Computed values

Formula	Space group	Theory	Incompressibility [GPa]	observed
calcium indium gallium sulfide (Ca2InGaS5)	Cmc21	r2SCAN	51	-
intermetallic LaPt4Ga6	P-6m2	r2SCAN	143	-
Cu3MnSe2S2	Cmm2	r2SCAN	40	-
intermetallic BaMg2ZnGa	I4mm	r2SCAN	38	-
intermetallic MgPd9Ga2	P4/mmm	r2SCAN	164	-
intermetallic Y3ZnGa2	P-3m1	r2SCAN	70	-
gallium aluminum chloride (GaAlCl4)	Pnna	r2SCAN+rVV10	16	-
intermetallic Zr4TiRu5	P4/mmm	r2SCAN	198	-
monoclinic ZrF4	-	r2SCAN	141	-
titanium rhodium phosphide (Ti6RhP2)	P-62m	r2SCAN	159	-
copper vanadium oxide (Cu2V2O7)	C2/m	r2SCAN	48	Cu2V2O7 (C2/c): bulk modulus = 53.9 GPa (single crystal, single-crystal X-ray diffraction in helium)
KH2PO2	C2/c	r2SCAN	18	-